With DFT-PBEsol, we obtain for MgNi4P2 (R-3m) a volume of 12.4 Å³ per atom.
Calculations on Mo2WS4Te2 (Cm) with PET-OMat-S+D3(BJ) (machine-learned potential) yield a volume of 19.7 Å³ per atom.
With PET-MAD-S 1.6 (machine-learned potential), we obtain for AlV2C (R3m) a volume of 11.9 Å³ per atom.
With rVV10, we obtain for ZrReS4 (C2/m) a volume of 20.6 Å³ per atom.
In the lab, V2O5 (C2/m) shows a volume of 12.42 Å³/atom (diffraction). With r2SCAN+D3(BJ), we obtain for V2O5 (C2/m) a volume of 12.4 Å³ per atom.
With DFT-r2SCAN, we obtain for AuLiS2 (C2/m) a volume of 19.2 Å³ per atom.
Calculations on CdPb4Te2Se3 (Cm) with PET-OMat-S (machine-learned potential) yield a volume of 30.8 Å³ per atom.
With DFT-PBEsol, we obtain for Co4Ni (I4/m) a volume of 10.4 Å³ per atom.
With DFT-PBEsol, we obtain for LaPdZn2Si (Imm2) a volume of 18.3 Å³ per atom.
Calculations on AuAg2Na3C6 (C2/m) with PET-OMat-S (machine-learned potential) yield a volume of 19.0 Å³ per atom.
With r2SCAN+SOC, we obtain for BiSc5Se4 (Immm) a volume of 21.7 Å³ per atom.
Calculations on Ni6Pt4Co3Fe (Pm) with MACE-MPA-0 (machine-learned potential) yield a volume of 12.8 Å³ per atom.
Experiment gives CoO2 (Cm) a volume of 10.12 Å³/atom (diffraction). With r2SCAN+D3(BJ), we obtain for CoO2 (R-3m) a volume of 9.8 Å³ per atom.
With DFT-PBEsol, we obtain for TiCo6Si4 (P-6m2) a volume of 11.3 Å³ per atom.
With PET-MAD-S 1.6 (machine-learned potential), we obtain for Mg6Ba6AsP5H6 (P31m) a volume of 21.6 Å³ per atom.
With DFT-PBEsol, we obtain for ScYCO (C2/m) a volume of 15.1 Å³ per atom.
With DFT-PBEsol, we obtain for Ga6InPN3Sb3 (Cm) a volume of 18.8 Å³ per atom.
Measurements on CaTi2O4 (Cmcm) find a volume of 10.87 Å³/atom (diffraction). With DFT-PBEsol, we obtain for CaTi2O4 (Cmcm) a volume of 10.5 Å³ per atom.
When BiBaO3 (R-3) is measured, the volume is 16.58 Å³/atom (diffraction). With PET-MAD-S 1.6 (machine-learned potential), we obtain for rhombohedral BiBaO3 (R-3) a volume of 16.5 Å³ per atom.
Calculations on HgCaI2 (R-3m) with DFT-PBEsol (remark: doubtful: it relaxed to a cell whose proportions differ from the given one's by over 8%) yield a volume of 40.0 Å³ per atom.
Calculations on VCo (P6_3/mmc) with DFT-r2SCAN (remark: doubtful) yield a volume of 11.7 Å³ per atom.
With optB88-vdW, we obtain for Cd4Ca3 (Immm) a volume of 27.2 Å³ per atom.
With MACE-MPA-0 (machine-learned potential), we obtain for Pd4Pt2La2B (I4/mmm) a volume of 17.7 Å³ per atom.
With DFT-r2SCAN, we obtain for Ta2CN (P-6m2) a volume of 11.1 Å³ per atom.
Calculations on Ru6CuRhAl16 (C2/m) with MACE-MPA-0 (machine-learned potential) yield a volume of 13.8 Å³ per atom.
Calculations on PdMgSrGe2 (I-4m2) with r2SCAN+rVV10 yield a volume of 20.5 Å³ per atom.
Calculations on CdCaBaAs2 (Cmc2_1) with DFT-HSE06 yield a volume of 28.5 Å³ per atom.
With DFT-r2SCAN, we obtain for ZnRuBaP (P4/nmm) a volume of 23.9 Å³ per atom.
With DFT-PBEsol, we obtain for NiRh3Ru4 (P-6m2) a volume of 13.1 Å³ per atom.
With MACE-MPA-0 (machine-learned potential), we obtain for AgNiSe3 (C2/m) a volume of 20.5 Å³ per atom.
With vdW-DF-C09, we obtain for CaSrO2 (I4_1/amd) a volume of 15.3 Å³ per atom.
Calculations on Ni2LaMgP2 (P-3m1) with r2SCAN+rVV10 yield a volume of 15.8 Å³ per atom.